## ordered Zr0.5Ti0.5SeTe, nanosheet, both in-plane lattice constants changed by +1.5%
hybrid DFT (HSE06) results
computed band gap: 0.0 eV

## IrSn2 intermetallic (space group No. 225), 4 GPa
SevenNet-l3i5 (machine-learned potential) results
mean atomic volume: 21 Å3/atom
measured: IrSn2 (Fm-3m) at ambient pressure: volume 21.22 Å³/atom (diffraction)

## RuCo3Si4 (ruthenium cobalt silicide) (space group No. 146), +1% (0001) biaxial strain
DFT (PBEsol) results
ε_zz (z normal to the (0001) plane): -0.806 %

## RuNbN (space group P3m1)
DFT (r2SCAN) results
electronic DOS in a window of about ±0.2 eV centered on the Fermi energy: 0.654 states/eV per atom
average v_F: 4.451 10⁵ m/s